Calculated properties

[r2SCAN] cubic LiIn3F6 (Fm-3m): volume = 14.7 Å³ per atom
[r2SCAN+rVV10] monoclinic C4H4CuN2O4Re (P2_1/c): volume = 11.5 Å³ per atom [experiment: volume 12.24 Å³/atom (193 K, diffraction)]